Computed values

Compound, Space group, Case, Method, Remark, Result, measured
trigonal TaW2S4Se2, P3m1, "biaxial ε∥ = +1.5%, (0001) plane", r2SCAN+D3(BJ), -, out-of-plane strain normal to (0001) -0.436 %, -
tetragonal CuIn5, P4/mmm, "biaxial ε∥ = -4.5%, (100) plane", HSE06, doubtful, E_strain 21.04 meV per atom, -
Pb2GaNbO6, Fm-3m, -, r²SCAN, -, formation enthalpy -2.09 eV per atom, -
trigonal SnZnSe2, P3m1, at a pressure of 6 GPa, r2SCAN+D3(BJ), -, ΔV/V -12.96 %, -
C10H2Cl2O2S2, C2/c, -, r2SCAN+D3(BJ), -, avg. 1NN shell distance (Cl site) 1.704 Å, -
monoclinic K3AsP2, C2/c, +0.8% uniaxial deformation along [100], r²SCAN, doubtful, harmonic mean of the directional hole effective masses 2.475 m_0, -
tetragonal InTe, -, -, r2SCAN+SOC, -, mean atomic volume 33.3 Å3/atom, InTe (Fm-3m): volume 29.22 Å³/atom (diffraction)
orthorhombic Sc4SiPS2, Cccm, -, PET-OMat-S (machine-learned potential), -, vt (polycrystal) 4.219 km/s; elastic Debye temperature θD 524.0 K, -
trigonal BeMg7S6Se2, P3m1, -, r2SCAN+rVV10, -, calculated bandgap energy 3.28 eV, -
orthorhombic VNi2Si3, Fmmm, -, v2-sregTM, -, magnetization M 0.15 μB/atom, -
tetragonal CsCoC4O4, I-4, "biaxially strained by -1.5% in the (001) plane, cell otherwise fixed", r²SCAN, -, mean distance to the closest neighbouring atom 1.421 Å; min. Co–1NN distance 1.737 Å; distance from Co to its farthest first-shell neighbor 1.737 Å, -
cubic CuInCr4Se8, F-43m, uudd state, PBEsol, -, mean distance to the closest neighbouring atom 2.483 Å, -
trigonal Fe7Co2, P-3m1, -, LDA, -, magnetization M 2.22 μB/atom, -
TiPt3, Pmmn, -, SOGGA, -, mean atomic volume 14.7 Å3/atom, TiPt3 (P-3m1): volume 14.61 Å³/atom (diffraction)
trigonal Co7SnAl4, P-3m1, -, r²SCAN, doubtful, minimum optical phonon frequency ω_min at the Γ point (imaginary modes negative) 76.16 1/cm, -
C6H2F4O2, P21/c, +2% biaxial strain in the (010) plane, HSE06+D3(BJ), -, mean atomic volume 11.2 Å3/atom, -
monoclinic Ca2LaNbO6, C2/m, -, PBEsol, -, calculated bandgap energy 3.00 eV, -
V3Fe2Co3, Pm, -, PBEsol, doubtful, mean atomic volume 11.1 Å3/atom, -
Na2CdSiSe4, I-42m, -, vdW-DF-C09, -, calculated bandgap energy 1.09 eV, -
trigonal Na2MnF6, P-31m, "spin-polarized, FM", WC, -, mean atomic volume 12.7 Å3/atom, -
cubic V, Im-3m, "biaxially strained by +2% in the (111) plane, cell otherwise fixed", HSE06, -, calculated bandgap energy 0.00 eV, "unstrained V (Im-3m): band gap 0 eV (a metal, no gap)"
triclinic Ti4Se6TeS, P1, fixed Mo4Se6TeS cell, HISS+SOC, -, "near-Fermi-level density of states (DOS, window half-width ≈ 0.4 eV) 0.152 states/eV per atom", -
rhombohedral MoAlO2, R-3m, at a pressure of 4 GPa, r²SCAN, -, mean atomic volume 10.8 Å3/atom, -
tetragonal NbZn2Al, P4/mmm, -, PBEsol, without LO-TO splitting, highest-frequency Γ mode without LO–TO splitting 335 1/cm, -